BiP3Se2Te4 (Imm2) / DFT-r2SCAN / DOS near EF (about ±0.2 eV) 0.460 states/eV per atom
rock-salt YAs (Fm-3m) / DFT (LDA) / average volume per atom 23 Å³/atom; vs experiment: volume 24.21 Å³/atom (diffraction)
SnCdS₃, two-dimensional structure, isotropic in-plane strain of +1.5% / PET-OMAD-S (machine-learned potential) / elastic strain energy 2.924 meV per atom / mean in-plane 2D stress (positive = tensile) 1.206 N/m
MgPbS2 (Pmmn), +1% uniaxial strain along [100] / HSE06@PBE / calculated band-gap energy 1.7 eV
YNbO4 (P21) / SevenNet-0 (machine-learned potential) / average volume per atom 13 Å³/atom; vs experiment: YNbO4 (C2/c): volume 12.36 Å³/atom (diffraction)
cubic AlLaO₃ (Pm3̄m) / r²SCAN+rVV10 / calculated band-gap energy 4.0 eV; vs experiment: AlLaO3 (perovskite, R-3c): band gap 5.6 eV
orthorhombic VKOTe (Pmm2) / SevenNet-0 (machine-learned potential) (remark: doubtful: it relaxed to a cell whose proportions differ from the given one's by over 8%) / compression modulus 28 GPa
cubic double perovskite AlSr₂SbO₆, +1.5% [110] uniaxial strain / LAK / calculated band-gap energy 3.1 eV
tetragonal Ti₂CaBaO₆ (P4/mmm) / DFT-PBE / average volume per atom 12 Å³/atom
fluorite-type NiSi₂, -1.5% [110] uniaxial strain / GFN1-xTB (tight binding) / average volume per atom 15 Å³/atom; vs experiment: unstrained NiSi2 (Fm-3m): volume 13.17 Å³/atom (diffraction)
Cs5RbF6 (P-3m1) / SevenNet-0 (machine-learned potential) / average volume per atom 28 Å³/atom
GeBi₂Te₄, two-dimensional structure, isotropic in-plane strain of +1.6% / DFT-PBEsol (remark: doubtful) / IP 5.3 eV
Pb2HfTiO6 (P4mm), +1% uniaxial strain along [001] / PBE0 / calculated lowest direct band-gap energy E_dir 4.691 eV
trigonal AlBN₂ (P3̄m1) / DFT (LDA) / calculated band-gap energy 2.0 eV
orthorhombic Ni₃PdPt₂Fe₂ (Pmm2) / PET-OMat-S (machine-learned potential) / average volume per atom 13 Å³/atom
rhombohedral Sn₂NaAs₂ (R3̄m) / DFT-r2SCAN / average volume per atom 26 Å³/atom; vs experiment: volume 25.55 Å³/atom (diffraction)